Sn2Na5 (No. 166) / LDA / average volume per atom 25.5 Å^3/atom
V8WMn3 (No. 115) / r²SCAN (remark: doubtful) / average volume per atom 13.8 Å^3/atom
YSrB2O6 (No. 148) / HISS / average volume per atom 13.2 Å^3/atom
Ra3SrO4 (Cmmm) / optB86b-vdW / average volume per atom 21.7 Å^3/atom
CoCaS2O8 (No. 12) / HSE / average volume per atom 12.6 Å^3/atom
Al3Rh2Mn (No. 123), +2% (110) biaxial strain / GGA-PBEsol / average volume per atom 13.2 Å^3/atom
Al2ZnNiSr (No. 107) / HSE / average volume per atom 19.6 Å^3/atom
BiYLi2Te4 (No. 10) / HSE / average volume per atom 29.0 Å^3/atom
magnesium monoxide (No. 225), +2.4% (110) biaxial strain / PET-OMat-S (machine-learned potential) / average volume per atom 10.0 Å^3/atom [experimental value: unstrained MgO (Fm-3m): volume = 9.33 Å³/atom (diffraction)]
InAlSSe2 (No. 9) / LDA / average volume per atom 24.9 Å^3/atom
RbCs5Cl2Br4 (No. 12) / HSE / average volume per atom 46.6 Å^3/atom
In3PdCu2Y3 (No. 189) / TM / average volume per atom 20.8 Å^3/atom
LaHTeSe (No. 6) / HSE06+D3 / average volume per atom 27.0 Å^3/atom
Sr2KTl3O4 (Cm) / HSE06+D3(BJ) / average volume per atom 19.8 Å^3/atom
CuCo3NiTa (No. 160) / r²SCAN / average volume per atom 12.0 Å^3/atom
AgRhPt2Al4 (P4mm) / HSE / average volume per atom 14.5 Å^3/atom
PbSe2 (I4/mcm) / N12 / average volume per atom 26.6 Å^3/atom
ScYLa2O8 (No. 8) / r2SCAN+D3(BJ) / average volume per atom 13.5 Å^3/atom
ordered Cd0.25Zn0.75Se0.5Te0.5 (No. 6), -1.2% (010) biaxial strain / HSE / average volume per atom 27.1 Å^3/atom
Cu3SrBaO5 (No. 38), -1% (001) biaxial strain / HSE / average volume per atom 14.7 Å^3/atom
GaY4As5 (No. 44) / GGA-PBEsol / average volume per atom 30.5 Å^3/atom
RuIrNi2Al4 (Pmm2) / MS2 / average volume per atom 12.5 Å^3/atom
Bi3S3O2 (No. 139), +1.5% uniaxial strain parallel to [100] / HSE06+D3(BJ) / average volume per atom 19.9 Å^3/atom [experimental value: unstrained Bi3S3O2 (I4/mmm): volume = 20.31 Å³/atom (diffraction)]
MgAuIn (F-43m) / HSE / average volume per atom 22.6 Å^3/atom